Simulation summary

Crystal & Symmetry & Case & measured & Theory & Remark & Calculated bandgap energy [eV] \\
\hline
CsCl-type cesium auride & Pm-3m & on the r2SCAN structure & optical gap = 2.6 eV (optical absorption) & evGW0 & - & 2.58 \\
rock-salt RbCl & Fm-3m & on the r2SCAN+rVV10 structure & band gap = 8.2 eV (rocksalt, 80 K, direct, Γ15(3/2)-Γ1 interband threshold, optical absorption) & G0W0@r2SCAN & - & 8.32 \\
orthorhombic BaBr2 & Pnma & - & - & HSE06+D3 & - & 5.32 \\
PdK₂Se₁₀ & Pbam & on the r2SCAN+rVV10 structure & - & LC-ωPBE & - & 6.29 \\
orthorhombic germanium monosulfide & - & on the r2SCAN+rVV10 structure & band gap = 1.6 eV & HSE & - & 1.69 \\
CsTa₃O₁₂Se₂ & P-3m1 & on the r2SCAN structure & - & G0W0@PBE & - & 4.52 \\
ZnMoO4 & P-1 & - & optical gap = 3.96 eV (roughly, as the cut-off of a 2 mm thickness, at an unstated temperature, by optical transmission, on a single crystal) & PBE+D3 & D3 may have made this false & 3.52 \\
indium(III) nitride (InN) & - & - & band gap = 0.7 eV (wurtzite, 298 K, approximate) & HSE & - & 0.72 \\
antimony selenoiodide (SbSeI) & Pnma & - & optical gap = 1.63 eV (optical absorption) & rVV10 & - & 1.19 \\
potassium telluride (K₂Te) & Fm-3m & - & - & HSE & - & 2.91 \\
EuLiPSe₄ & Ama2 & on the r2SCAN+rVV10 structure & band gap = 2.0 eV & HSE & - & 1.37 \\
Zn₂PN₃ & Cmc2₁ & - & band gap = 3.7 eV (powder, diffuse reflectance) & r2SCAN-L & - & 2.74 \\